Simulation summary

Task: estimate the HSE06+D3 result for orthorhombic NaOsO3 (space group No. 62).
Answer: rigidity modulus μ of the isotropic aggregate 107 GPa, orientation-averaged Young's modulus 268 GPa, ν_iso 0.249, C11 320 GPa, C12 78.0 GPa and C13 159 GPa

Q: What does LDA give for cubic CaB6 (space group No. 221)?
A: The rigidity modulus μ of the isotropic aggregate is 86.9 GPa, the orientation-averaged Young's modulus is 221 GPa, the ν_iso is 0.269, the C11 is 461 GPa, the C12 is 8.0 GPa and the C13 is 8.0 GPa.
Experiment gives it a Young's modulus of 451 GPa (CaB6 type).

Q: What does revPBE+D3 give for orthorhombic BaMgF4 (space group No. 36)?
A: The rigidity modulus μ of the isotropic aggregate is 28.5 GPa, the orientation-averaged Young's modulus is 73.1 GPa, the ν_iso is 0.280, the C11 is 123 GPa, the C12 is 32.0 GPa and the C13 is 59.4 GPa.
Measurements on BaMgF4 (Cmc21) find a shear modulus of 33.18 GPa (orthorhombic, 293 K, Hill average of single-crystal constants, ultrasonic pulse) and a Poisson's ratio of 0.269 (orthorhombic, 293 K, Hill average of single-crystal constants, ultrasonic pulse).

Task: estimate the optB88-vdW result for pyrite FeS2.
Answer: rigidity modulus μ of the isotropic aggregate 132 GPa, orientation-averaged Young's modulus 308 GPa, ν_iso 0.164, C11 388 GPa, C12 35.7 GPa and C13 35.7 GPa
In experiments on it, the shear modulus is 125.8 GPa (pyrite), the Young's modulus is 286.8 GPa (pyrite, 298 K, average value), the Poisson's ratio is 0.137 (pyrite), the C11 is 385.4 GPa (pyrite, single crystal, 301 K) and the C12 is 31 GPa (single crystal, 300 K).